[PET-OMat-S (machine-learned potential)] lithium orthoniobate (Li3NbO4) [I4/mmm, no. 139]: average volume per atom = 9.2 Å^3/atom; vs measured: Li3NbO4 (C2/m): volume = 9.48 Å³/atom (300 K, diffraction)
[DFT-HSE06] CdSiN2 [I-42d, no. 122], substitutional B on the Si site, 1-in-8 replacement (remark: doubtful: it includes the strain energy of another functional's geometry): substitution energy = 4.07 eV
[PET-OMAD-S (machine-learned potential)] InGa2P2Sb [Cm, no. 8]: average volume per atom = 24.3 Å^3/atom
[DFT-r2SCAN] Zr2CoNi9 [P4/mmm, no. 123], neutral Zr vacancy, supercell size: 48 atoms: average outward displacement of the defect's nearest neighbors = -0.091 Å, largest host-atom relaxation distance = 0.114 Å
[HSEsol] Rh4Ni [I4/m]: calculated band gap = 0.00 eV
[DFT-HSE06] MgBiS2Br [C2/m], (100) surface, 12.6 Å film: CBM depth below vacuum = 3.72 eV
[BEEF-vdW] V3Mo3Si2 [R32, no. 155], substitutional Al on the Si site, 1-in-8 replacement: substitution energy = 0.90 eV
[WC] TaSn2S4Se2, substitutional Te on the S site (next to 3 Sn) in a sheet, 1-in-12 replacement (remark: doubtful): work function Φ = 5.51 eV